DFT results

With BEEF-vdW, we obtain for TbN in Fm-3m a C33 of 318 GPa, a C44 of 117 GPa and a C66 of 117 GPa. With DFT-PBE, we obtain for spinel CdCr2Se4 in No. 227 a total (electronic + ionic) dielectric constant of 15. As measured, it has a static permittivity of 10.28 (spinel, 300 K). Calculations on rock-salt EuTe in Fm-3m with revPBE yield an enthalpy of formation of -1.7 eV/atom. Experiment gives it a formation enthalpy of -389.9 kJ/mol. With optB88-vdW, we obtain for monoclinic Nb3Se5Cl7 in No. 11 an average volume per atom of 25 Å3/atom. Measurements on it find a volume of 24.81 Å³/atom (diffraction). With r2SCANh, we obtain for La2Hf2O7 pyrochlore a NAC-corrected ω_max at Γ of 765 cm⁻¹. Calculations on cubic HgCr2S4 in No. 227 with PBE+D3 (remark: D3 may have made this false) yield a site-resolved spin magnetic moment of Cr of 2.67 μ_B. When it is measured, the ordered moment is 2.71 μB (for Cr, 4.2 K). Calculations on orthorhombic CdSb in No. 61 with r2SCAN+D3 yield an a-axis lattice constant of 6.489 Å, a lattice parameter b of 8.276 Å and a c of 8.571 Å. In experiments on CdSb (Pbca), a = 6.47 Å (300 K, on the paper's own axes). With r2SCAN0, we obtain for monoclinic V6O13 in No. 12 an average volume per atom of 11 Å3/atom. Measurements on it find a volume of 11.49 Å³/atom (diffraction). Calculations on zircon-type YVO4 with BEEF-vdW yield an average volume per atom of 14 Å3/atom. Experiment gives it a volume of 13.28 Å³/atom (diffraction). Calculations on δ-NbN with DFT-r2SCAN yield a B_0 of 326 GPa. Experiment gives it a bulk modulus of 292 GPa (single crystal, from measured single-crystal elastic constants). With r2SCAN+D4, we obtain for tetragonal SrC2 an a-axis lattice constant of 4.088 Å and a c of 6.792 Å. As measured, it has a = 4.121, c = 6.755 Å (tetragonal, CaC2 type). With RPBE, we obtain for RbH2PO4 in I-42d an enthalpy of formation of -1.7 eV/atom. In the lab, RbH2PO4 (I-42d) shows a formation enthalpy of -1569.7 kJ/mol (298 K).